| Crystal | Space group | Case | Method | Remark | Workfunction [eV] | experiment |
|---|---|---|---|---|---|---|
| Ag8Sb (silver antimonide) | #139 | (100) slab, slab thickness = 8.7 Å | r2SCAN | doubtful | 4.25 | - |
| CaF2-type iron disilicide | - | (110) slab, slab thickness = 9.4 Å | WC | - | 4.81 | FeSi2 (Cmce): work function 4.7 eV (film, ultraviolet photoelectron spectroscopy) |